DFT results

## wurtzite HgTe (P63mc), neutral Te vacancy, 36-atom cell, Hg-rich
DFT (PBEsol) results
formation energy: 1.76 eV

## WMoTe₄ (#187), neutral W-on-Te antisite (WTe) (next to 3 W), 24-atom host supercell, chemical potentials taken from the elemental phases
PET-OMat-S (machine-learned potential) results
remark: doubtful: it includes the strain energy of another functional's geometry
formation energy: 4.30 eV

## GaAl₃As₄ (#221)
DFT (PBE) results
bulk modulus: 79 GPa

## rock-salt TiN, O at the N position (ON), on 1 of 16 sublattice sites
DFT (PBEsol) results
lattice constant a: 4.209 Å
mean distance from the doped site to its 6 nearest neighbours: 2.200 Å
change in volume per atom: 0.342 %

## BiS₂ (#12), (001) surface plane, 13.2-Å-thick slab
MACE-MPA-0 (machine-learned potential) results
surface energy: 0.12 J/m²

## Mo₅Nb, slab cut parallel to the (100) plane, around 8 Å thick, {111} surface in the parent cubic setting
r2SCAN+SOC results
work function: 3.95 eV

## B₄PN₃ (#221)
DFT (PBE) results
bulk modulus: 263 GPa

## AlGaN₂ (#156), neutral Al-on-Ga antisite (AlGa), in-plane strain: -2% biaxial, plane: (0001), cell size: 36 atoms, μ_i = μ_i(pure element)
DFT (PBEsol) results
formation energy: -1.86 eV

## InGaSeTe (R3m), sheet, 2 layers
PBE+D3(BJ) results
remark: doubtful
electron affinity: 3.78 eV

## Al₂SbP (#115), neutral missing P atom (VP), 32 atoms per supercell
PBE0 results
net spin moment of the cell: 1 μB
largest spin moment on one atom: 0.049 μB

## SnNbS₃Se (#8), N at the S position (NS) (site 5 of 6), on 1 of 18 sublattice sites
r2SCAN+D3(BJ) results
density of states within about 0.4 eV of the Fermi level: 0.218 states/eV per atom

## InAlO₃ (#194)
rev-vdW-DF2 results
calculated band gap: 2.32 eV

## fcc Cu, (111) surface plane, 22.7-Å-thick slab
PBE+D3 results
work function: 4.82 eV
measured: work function 4.94 eV (fcc, (111) face, photoemission spectral width with He I)

## Pb2SSe (R-3m), P substituting for S, 25% P
HSE06 hybrid DFT results
calculated widest gap near the Fermi level: 0.226 eV
calculated gap between filled and empty levels: 0.000 eV
measured: undoped PbS0.5Se0.5 (alloy, Fm-3m): band gap 0.33 eV (300 K)

## HfO2 (P42/nmc), neutral O vacancy, 24-atom cell, Hf-rich
PW91 results
remark: doubtful: it includes the strain energy of another functional's geometry
formation energy: 0.80 eV

## ScSbSTe₂, Ge at the Sb position (GeSb) in a sheet, 14.3% Ge doping
DFT (PBE) results
remark: doubtful
work function: 4.67 eV